DFT results

| Formula | Space group | Case | measured | Functional | Remark | Result |
|---|---|---|---|---|---|---|
| Ge2HfSi2Ti | C2 | - | - | MACE-MPA-0 (machine-learned potential) | - | atomic volume 16 Å³ per atom |
| trigonal IrTe2 | - | free-standing 2D crystal, 3 layers | bulk IrTe2 (C2/m): band gap 0 eV (a metal, no gap) | GGA-PBE | - | calculated VBM–CBM gap 0.0 eV |
| AuNiSn2 | P-3m1 | (10-10) slab, 10.9 Å film | - | GGA-PBE | - | work function 4.3 eV |
| Pt2Mo-type VNi2 | Immm | (100) surface, 7.5 Å film | - | GGA-PBEsol | - | surface formation energy 3.0 J/m² |
| ordered Si0.5Sn0.375Ge0.125 | P-43m | - | - | GGA-PBEsol | - | E_f 0.1 eV atom⁻¹ |
| rock salt PbTe | - | - | smallest direct gap 0.32 eV (rocksalt, 300 K) | r²SCAN | - | calculated E_g^dir 0.993 eV |
| corundum-type In2O3 | R-3c | (0001) surface, 9.8 Å film | In2O3 (Ia-3): ionisation energy 8.15 eV | GGA-PBEsol | - | VBM depth below vacuum 6.5 eV |
| Ba2Cu3LuO6 | P4/mmm | (1 0 1) slab, 3.6 Å film | - | GGA-PBEsol | - | calculated VBM–CBM gap 0.0 eV |
| ilmenite-type MnNiO3 | R-3 | neutral Mn monovacancy, 40-atom cell, from the pure elements | - | RPBE | doubtful: it includes the strain energy of another functional's geometry | E_f 5.6 eV |
| ordered InP0.5As0.5 | P3m1 | neutral P monovacancy (site 2 of 2), 32-atom cell, from the pure elements | - | PET-OMat-S (machine-learned potential) | - | E_f 2.1 eV |
| C2HgTl2 | P-3m1 | Hg-site Au, 25% Au | - | MS2 | - | density of electronic states g(E) within roughly 0.4 eV on either side of the Fermi level 0.511 states/eV per atom |
| ordered In0.75Al0.25N | Pm | - | - | revPBE+D3(BJ) | - | calculated largest spacing between adjacent energy levels near the Fermi level 0.437 eV; calculated HOMO-LUMO gap 0.437 eV |